Simulation summary

compound	space group	case	theory	result	expt.
AlTlSi2Te6	P1	-	HSE06 with spin-orbit coupling	offset of the lowest direct bandgap above the fundamental bandgap (HSE06 hybrid functional with spin–orbit interaction) 0.35 eV; HSE06 band gap reduction due to spin-orbit coupling 0.20 eV	-
NiGeB2O6	R-3	-	r²SCAN+U, at 300 K with vibrations	atomic volume at room temperature with phonon contributions (r2SCAN+U) 8.68 Å³ per atom	-
scheelite NbCeO4	-	-	GGA-PBE	calculated minimum direct band gap 0.19 eV	NbCeO4 (C2/c): optical gap = 3.25 eV (from a fit with excitons, not a Tauc plot, at room temperature, by diffuse reflectance, on a powder)
ReVMnO7	R3	-	r²SCAN+U	maximum on-site magnetic moment 4.05 μ_B; spontaneous magnetization 0.00 T; FM stabilisation energy against the most favourable competing order -3.2 meV per magnetic atom	-
PtCoBa2O6	C2/m	-	r²SCAN+U	calculated minimum direct band gap 1.11 eV	-
HfSc2Te3	R-3	-	r²SCAN	B0 65 GPa	-
Al2Be3Ni	Cmcm	-	r²SCAN	formation energy from the elements -0.30 eV/atom	-
TaAuCl7	P1	-	r²SCAN	calculated minimum direct band gap 1.52 eV	-
Mn2Ca3Tl4S7	P3m1	-	r²SCAN	maximum on-site magnetic moment 4.06 μ_B; spontaneous magnetization 0.00 T; FM stabilisation energy against the most favourable competing order -260 meV per magnetic atom	-
VCrLiF6	R3	-	r²SCAN	maximum on-site magnetic moment 2.53 μ_B; spontaneous magnetization 0.68 T; FM stabilisation energy against the most favourable competing order 1 meV per magnetic atom	-
NbFeCl6	P-1	-	r²SCAN+U+rVV10	volume 22.4 Å³ per atom	-
Rb2GeBr6	Fm-3m	-	HSEsol	calculated VBM–CBM gap 1.79 eV	-
RhLiK2Cl6	Fm-3m	-	an optimally tuned hybrid (PBE-based)	optimally tuned short-range exact-exchange fraction 42.1 %; second central moment of the Wannier function used in the tuning procedure 1.32 Å²	-
Mn2ZnK2O7	P-421m	j: 0.38, double counting: following, kelvin: 600	PBEsol+DMFT at 600 K with J = 0.38 eV	percentage of magnetic-ion-derived states at the poorer edge of the DMFT gap Eg, reported as 0 if Eg is zero or set by a wide band 60 %	-
Cr2CClF	P2/m	-	r²SCAN+rVV10	formation energy from the elements -1.27 eV/atom	-
CaBe2(BO3)2	R-3	-	HSE	calculated VBM–CBM gap 6.95 eV	-
CuMnO(PO4)	C2/c	-	r²SCAN+U	net spin moment 0.38 μB per atom	-
Bi2OCl2F2	P21/m	(10-2) face	r²SCAN+rVV10	specific surface energy 0.43 J m-2	-
Ra2BaTeO6	Fm-3m	-	r²SCAN	net spin moment 0.00 μB per atom	-
RhK2F6	P-3m1	-	r²SCAN	mass density 3.76 g/cm^3; ΔE vs. competing phases -81 meV per atom; atomization energy per atom 3.84 eV/atom	-
ThN2	C2/c	-	r²SCAN	calculated minimum direct band gap 1.05 eV	-
Pd2CoFe5	R-3m	-	r²SCAN	net spin moment 2.23 μB per atom	-
NaIn3Te4	I422	-	HSEsol	calculated minimum direct band gap 1.50 eV; mass density 5.95 g/cm^3; ΔE vs. competing phases 32 meV per atom	-
Ni6Sc3SiB2	R-3m	-	r²SCAN	formation energy from the elements -0.65 eV/atom	-
Cr2OS2	P4/mmm	-	GGA-PBE	maximum on-site magnetic moment 2.08 μ_B; spontaneous magnetization 0.00 T; FM stabilisation energy against the most favourable competing order -304.4 meV per magnetic atom	-
BaC6	P63/mmc	-	r²SCAN+rVV10	volume 12.1 Å³ per atom	-
B4SeS3	R-3m	-	r²SCAN	volume 15.2 Å³ per atom	-
TlNdS2	R-3m	-	r²SCAN	mass density 6.08 g/cm^3; ΔE vs. competing phases -13 meV per atom	-
BaSi(BO3)2	C2/c	-	r²SCAN	formation energy from the elements -2.88 eV/atom	-
Ta3MgH5	Cm	-	r²SCAN	mass density 11.17 g/cm^3; ΔE vs. competing phases 11 meV per atom; atomization energy per atom 4.36 eV/atom; N(EF) 0.13 per eV per atom	-
Zr2TiSe2S4	P-3m1	-	HSE	calculated VBM–CBM gap 0.44 eV	-
HfCO4	I41/amd	-	GGA-PBE	formation energy from the elements -2.23 eV/atom	-